Calculated properties

| Formula | Symmetry | System | Theory | Remark | Result | observed |
|---|---|---|---|---|---|---|
| Mo₄SSe₇ | P3m1 | -1.6% biaxial strain in the (0001) plane | PBE+D3(BJ) | - | cell volume per atom 19 Å^3/atom | - |
| L21 Zn₂AgAu | - | +2.4% biaxial strain in the (001) plane | SevenNet-l3i5 (machine-learned potential) | - | cell volume per atom 16 Å^3/atom | unstrained Zn2AgAu (Fm-3m): volume = 15.60 Å³/atom (diffraction) |
| Ir₂CoSi₆ | I4/mmm | - | PBE | - | cell volume per atom 15 Å^3/atom | - |
| rock-salt indium monotelluride | - | - | PBE+D3 | - | bulk modulus 44 GPa | bulk modulus = 69.7 GPa (6-coordinate) |
| SiGe | P3m1 | - | LDA | - | cell volume per atom 21 Å^3/atom | - |
| InAgCa₂ | Amm2 | - | PBEsol | - | formation enthalpy -0.4 eV/atom | - |
| gallium oxide | R3m | on the lattice of Al2O3 | LAK | - | calculated lowest direct bandgap 4.211 eV | unstrained Ga2O3 (β, C2/m): smallest direct gap = 4.9 eV (ARPES) |
| Sr₆SiGeO₂ | Pmma | - | HSE03 | - | calculated VBM–CBM gap 0.5 eV | - |
| TiMg₄SiO₈ | F4̄3m | - | PBE0 | - | calculated lowest direct bandgap 7.305 eV | - |
| Zr₄As₅P₃ | Pm | - | revPBE | - | calculated VBM–CBM gap 0.0 eV | - |
| Mo2ReS6 | Cm | -3% biaxial strain in the (001) plane | PBE+D3(BJ) | - | longest Mo–X distance (X = first-shell neighbor) 2.401 angstrom; strain perpendicular to the (001) plane 2.079 % | - |
| MnTaB₄ | R3m | - | PBEsol | - | electronic DOS in a window of about ±0.2 eV centered on the Fermi energy 0.406 states/eV per atom; spin polarization near the Fermi level 13.79 %; maximum local spin moment 1.305 μ_B | - |
| Sn₂Cu₃Co₃ | Pmm2 | -2.25% uniaxial strain along [010] | MACE-MPA-0 (machine-learned potential) | - | cell volume per atom 13 Å^3/atom | - |
| Si4Ge3C | P-43m | -1.5% biaxial strain in the (001) plane | r²SCAN+rVV10 | - | DOS(EF) 0.028 states/eV per atom; total energy per atom referenced to zero strain 5.240 meV per atom; average in-plane stress (σxx + σyy)/2 (tensile > 0) -3.183 GPa | - |
| SiGe₇ | P4̄3m | +2% biaxial strain in the (110) plane | PBEsol | - | total energy per atom referenced to zero strain 8.700 meV per atom; average in-plane stress (σxx + σyy)/2 (tensile > 0) 2.954 GPa | - |
| Mo₂SiGe₃ | Pm | +2% biaxial strain in the (001) plane | r2SCAN | - | electronic DOS in a window of about ±0.4 eV centered on the Fermi energy 0.115 states/eV per atom; total energy per atom referenced to zero strain 13.18 meV per atom; average in-plane stress (σxx + σyy)/2 (tensile > 0) 6.799 GPa | - |
| nickel oxide | P4₂/mmc | -1% uniaxial strain along [100] | SevenNet-l3i5 (machine-learned potential) | - | total energy per atom referenced to zero strain 0.403 meV per atom; axial stress under uniaxial loading (tensile positive) -1.098 GPa | - |
| CuMgP | Pnma | - | PBEsol | - | lowest zone-centre optic mode frequency (negative when imaginary) 73.77 cm-1 | - |
| ZrSiC2 | R3m | - | PBEsol | doubtful | static k value 21 | - |
| GaFeCsF₆ | Imma | - | PBE+U | - | calculated Eg sampled on the k-grid (possibly larger than the full-zone gap, set to 0 when less than 0.1 eV) 2.93 eV | - |
| Cu2InScO4 | P-3m1 | - | r²SCAN+D3(BJ) | - | calculated lowest direct bandgap 1.611 eV | - |
| MnP-type iron arsenide | - | -0.75% biaxial strain in the (100) plane | PBEsol | - | maximum local spin moment 0.890 μ_B; total energy per atom referenced to zero strain 1.329 meV per atom; average in-plane stress (σxx + σyy)/2 (tensile > 0) -2.159 GPa | unstrained FeAs (orthorhombic MnP-type, Pnma): ordered moment = 0.5 μB (powder, for Fe, 12 K, neutron diffraction) |
| AlGaNAs | R3m | +1% uniaxial strain along [0001], other dimensions held | PBE | - | average nearest-neighbor distance ⟨dNN⟩ 2.118 angstrom; shortest bond length from Ga to its first coordination sphere 2.008 angstrom; longest Ga–X distance (X = first-shell neighbor) 2.008 angstrom | - |
| HfAl₂CaO₆ | P4/mmm | - | MACE-MPA-0 (machine-learned potential) | - | formation enthalpy -3.0 eV/atom | - |